Calculated properties

## cubic BAs in F-43m
MS2 results
energy of formation: -0.1 eV/atom

## zinc-blende scandium nitride in #216
DFT-PBE results
energy of formation: -1.6 eV/atom
experiment: ScN (Fm-3m): formation enthalpy = -285 kJ/mol (298 K)

## Mn2CuAuIn8 in P422
MACE-MPA-0 (machine-learned potential) results
energy of formation: 0.0 eV/atom

## SnGeSiO6 in P2
DFT-PBE results
energy of formation: -1.8 eV/atom

## GePd4Sn in #187
DFT (LDA) results
remark: doubtful: it includes the strain energy of another functional's geometry
energy of formation: -0.5 eV/atom

## WMoSe2Te2 in P3m1
DFT (LDA) results
remark: doubtful: it includes the strain energy of another functional's geometry
energy of formation: -0.4 eV/atom

## tantalum tungsten molybdenum sulfide TaW2MoS8 in #156
PBE+D3(BJ) results
energy of formation: -1.0 eV/atom

## intermetallic MgPt in #198
DFT-r2SCAN results
energy of formation: -0.8 eV/atom
experiment: formation enthalpy = -157 kJ/mol (give or take 0.022, at 298 K, by solution calorimetry)